rhombohedral Ti6Mn2BC4 [R-3m, rhombohedral] was studied in DFT (PBE), where its a-axis length equals 6.084 Å and its length of lattice vector c equals 14.76 Å.

Within DFT (PBE), osbornite (titanium(III) nitride) is found to have an a-axis length of 4.247 Å, a D_calc of 5.364 g/cm3 and a ⟨dNN⟩ of 2.124 Å. When it is measured, a = 4.24 Å (rock salt, 300 K) and the density is 5.4 g/cm³ (cubic, 293 K).

Within DFT (PBE), rhombohedral LaCeH6 [R-3m, rhombohedral] is found to have an a-axis length of 3.887 Å, a length of lattice vector c of 19.09 Å, a D_calc of 5.686 g/cm3, a ⟨dNN⟩ of 2.357 Å, a min. Ce–1NN distance of 2.359 Å and a maximum first-shell Ce–neighbour separation r_max of 2.372 Å.

NiCu4 [R-3m] (-2.4% uniaxial strain along [0001]) was studied in DFT (PBEsol), where its a-axis length equals 2.511 Å, its length of lattice vector c equals 29.99 Å, its D_calc equals 9.517 g/cm3, its ⟨dNN⟩ equals 2.462 Å, its min. Ni–1NN distance equals 2.448 Å and its maximum first-shell Ni–neighbour separation r_max equals 2.511 Å.